DFT results

GGA-PBEsol run on orthorhombic TiTaCu6 [Pmm2] finished: heat of formation = 0.0 eV atom⁻¹
PBE+D3(BJ) run on trigonal BiSbTe2 [P3m1], -3.6% isotropic strain within the (0001) plane finished: out-of-plane strain ε⊥ for the (0001) orientation = 4.224 %
HSE06@PBE run on cubic indium digermanate [Fd-3m], uniaxial ε_[111] = +2.4%, ε⊥ = 0 finished: computed lowest direct band-gap energy E_dir = 2.484 eV [measured: unstrained In2Ge2O7 (C2/m): band gap = 4.43 eV]
PET-MAD-S 1.6+D3(BJ) (machine-learned potential) run on rhombohedral In3Ga3AlP7 [R3m] finished: volume per atom = 22 A^3/atom
PET-MAD-S 1.6+D3(BJ) (machine-learned potential) run on monoclinic ordered Mg0.25Cd0.25Zn0.5Se [Pm] finished: volume per atom = 25 A^3/atom
GGA-PBEsol run on NbCrN2 [P4/mmm], +1.5% uniaxial strain along [100] finished: computed band gap = 0.0 eV
GGA-PBE run on CaHgZn2S4 [P3m1] finished: volume per atom = 24 A^3/atom
GGA-PBE run on orthorhombic Fe2Pt3PdNi2 [Pmm2], -1.6% strain applied along the [001] axis finished: net magnetic moment μ = 1.1 μB/atom
TPSS run on rhombohedral copper antimony disulphide [R3m], at p = 2 GPa finished: D(E) averaged from about 0.2 eV below to about 0.2 eV above EF = 0.565 states/eV per atom, ⟨vF⟩ = 4.789 10⁵ m/s
PET-MAD-S 1.6 (machine-learned potential) run on hexagonal Nb5N6 [P63/mcm], +1% isotropic strain within the (11-20) plane finished: volume per atom = 11 A^3/atom [measured: unstrained Nb5N6 (P63/mcm): volume = 11.02 Å³/atom (diffraction)]
PBE+D3 run on rock-salt CaS [Fm-3m] finished: computed lowest direct band-gap energy E_dir = 3.176 eV [measured: smallest direct gap = 5.3 eV]
DFT-LDA run on Ti3CoPd2Ge3 [Amm2] finished: D(E) averaged from about 0.2 eV below to about 0.2 eV above EF = 0.782 states/eV per atom